DFT results

alpha-Sn [Fd-3m] by vdW-DF-cx → mean atomic volume 35.3 Å3/atom [experiment: volume = 34.19 Å³/atom (diffraction)]
Ni2Co2RuSi10 [R3m], at p = 4.5 GPa by PET-OMAD-S (machine-learned potential) → mean atomic volume 12.8 Å3/atom
HfSn2TiO8 [P-1] by LDA+U → mean atomic volume 11.7 Å3/atom
InBN2 [R3m] by PET-MAD-S 1.6 (machine-learned potential) → mean atomic volume 10.5 Å3/atom
Ti2NbVN4 [Pmmm] by GFN1-xTB (tight binding) → mean atomic volume 8.2 Å3/atom
delafossite TaCuN2, ε_[1-100] = -1%, uniaxial by r²SCAN → mean atomic volume 12.3 Å3/atom [experiment: unstrained TaCuN2 (R-3m): volume = 12.38 Å³/atom (293 K, diffraction)]
cubic SrF2 [Fm-3m] by r2SCAN+rVV10 → mean atomic volume 16.0 Å3/atom [experiment: volume = 15.54 Å³/atom (diffraction)]
Ga3V [Pm-3n] by r2SCAN+rVV10 (remark: not the ground state; doubtful) → mean atomic volume 15.9 Å3/atom
Cd3SeTe2 [I-4m2], at 1.5 GPa by MACE-MPA-0+D3(BJ) (machine-learned potential) → mean atomic volume 31.8 Å3/atom
Pb8S3Se5 [P2/m] by GGA-PBEsol → mean atomic volume 27.3 Å3/atom
SnTi2TaSe8 [P2/m], at p = 4 GPa by PBE+D3(BJ) → mean atomic volume 20.7 Å3/atom
CrV2O6 [I-42m] by GGA-PBE → mean atomic volume 10.3 Å3/atom